Computed values

| Formula | Space group | System | measured | Method | Remark | Result |
|---|---|---|---|---|---|---|
| Ga2O3 | Pbcn | +2% biaxial strain in the (100) plane | unstrained Ga2O3 (C2/m): electronic permittivity = 3.72 (square of refractive index); unstrained Ga2O3 (β, C2/m): refractive index = 1.95 (at 800 nm, approximate, anisotropy very small) | r²SCAN+D3(BJ)-ATM | - | one-third of the trace of the high-frequency dielectric tensor 4.275; long-wavelength refractive index n∞ averaged over polarisation directions 2.068 |
| tetragonal zirconium oxide | - | - | highest zone-centre phonon = 648 cm⁻¹ (tetragonal, powder, Raman spectroscopy) | GGA-PBEsol | without LO-TO splitting | highest optical phonon frequency at Γ 640 1/cm |